crystal	symmetry	system	experiment	theory	remark	result
ZrV$_3$Si$_8$	Cm, No. 8	-	-	SevenNet-l3i5 (machine-learned potential)	without LO-TO splitting	highest phonon wavenumber at q = 0 (without LO–TO splitting) 483 cm⁻¹
SnSi4C5	R3m	-	-	GFN1-xTB (tight binding)	-	effective mass of electrons 0.66 m₀
FeIr3Sn4	R3	+2.4% biaxial strain in the (0001) plane, other dimensions held	-	GGA-PBEsol	not the ground state	DOS at E$_F$ 0.709 states/eV per atom; spin polarisation near the Fermi level -60.24 %; largest atomic spin magnetic moment 1.942 Bohr magnetons; E$_{strain}$ 19.41 meV/atom; average of the two in-plane principal stresses (tension taken as positive) 6.904 GPa
Cr$_3$NiP$_4$O$_{16}$	Pm, No. 6	-	-	r²SCAN	-	magnetic moment per atom 0.42 μ_B/atom
C54-TiSi$_2$	-	under 3 GPa	TiSi2 (Fddd) at ambient pressure: volume = 14.14 Å³/atom (diffraction)	GGA-PBE	-	atomic volume 13.8 Å^3/atom
Be$_3$MgO$_4$	I$\bar{4}$2m, No. 121	(100)-plane biaxial strain: -1.5%, cell clamped out of plane	-	GGA-PBE	-	E$_{strain}$ 4.976 meV/atom; average of the two in-plane principal stresses (tension taken as positive) -6.304 GPa
Ti$_4$N$_4$SO	Cm, No. 8	-	-	GGA-PBE	-	unit cell dimension a 5.966 Å; lattice constant b 10.66 Å; c-axis length 5.392 Å; mass per unit volume 2.862 g/cm³; mean distance to the closest neighbouring atom 1.921 Å; β (conventional cell) 91.07 °
CsSnIBr$_2$	P4/mmm, No. 123	-2% [110] uniaxial strain	-	r²SCAN	-	unit cell dimension a 5.823 Å; c-axis length 6.265 Å; mass per unit volume 4.210 g/cm³; mean distance to the closest neighbouring atom 3.184 Å; smallest first-neighbour distance of tin 2.912 Å; longest center-to-vertex distance in the Sn coordination polyhedron 3.132 Å
rock salt GaN	Fm$\bar{3}$m, No. 225	-	bulk modulus = 208 GPa (NaCl type, high-pressure phase, equation-of-state fit, high-pressure X-ray diffraction)	r²SCAN	-	bulk elastic modulus 246 GPa
alpha-PbF$_2$	Pnma, No. 62	(001)-plane biaxial strain: +3.6%	unstrained PbF2 (phase not stated): static permittivity = 26.3 (298 K)	GGA-PBEsol	doubtful	total (electronic + ionic) dielectric constant 56.3
MnRu$_4$	R$\bar{3}$m, No. 166	-	-	revTPSS	-	atomic volume 12.8 Å^3/atom
CsLaZr$_2$O$_6$	Amm2, No. 38	-1% [010] uniaxial strain	-	GGA-PBE	-	harmonic mean of the directional hole effective masses 1.444 m₀; E$_{strain}$ 0.968 meV/atom; uniaxial stress (+ tensile, − compressive) -2.072 GPa
MnFeCo$_3$Ni$_3$	P$\bar{4}$m2, No. 115	(001)-plane biaxial strain: -1%	-	r²SCAN	-	magnetic moment per atom 1.74 μ_B/atom
B$_2$NP	P$\bar{6}$m2, No. 187	-	-	PBE+D3(BJ)	-	polycrystalline shear modulus in the Voigt-Reuss-Hill approximation 44.63 GPa; Hill Young's modulus E$_H$ 115.0 GPa; C$_{11}$ 445.4 GPa; C$_{12}$ 231.7 GPa; C$_{13}$ -2.07 GPa; C$_{33}$ 30.99 GPa
InGaNSb	R3m, No. 160	-	-	GGA-PBEsol	-	atomic volume 21.4 Å^3/atom
Nb$_7$CrN$_8$	P$\bar{3}$m1, No. 164	-	-	SevenNet-l3i5 (machine-learned potential)	without LO-TO splitting	highest phonon wavenumber at q = 0 (without LO–TO splitting) 649 cm⁻¹